MgZnO₂ (R3̄m, #166) by PBEsol => second-order elastic constant C33 318.5 GPa, second-order elastic constant C44 69.12 GPa, Hill-averaged Poisson ratio 0.289, polycrystalline longitudinal sound velocity 7.339 km s⁻¹, aggregate shear-wave velocity VS 3.995 km s⁻¹, Debye temperature from elastic constants 625.8 K
InB₃P₄ (I4̄2m, #121) by SCAN => harmonic mean of the directional hole effective masses 0.264 m0
Cu3AgI4 (P-43m) by HSE06 => theoretical VBM–CBM gap 2.58 eV
rutile-type iridium oxide by PBEsol => length of lattice vector a 4.472 Å, lattice parameter c 3.154 Å, theoretical density 11.81 g cm⁻³, average nearest-neighbor distance 1.953 Å [experiment: a = 4.498, c = 3.154 Å (powder, X-ray diffraction peak positions), density = 11.7 g/cm³]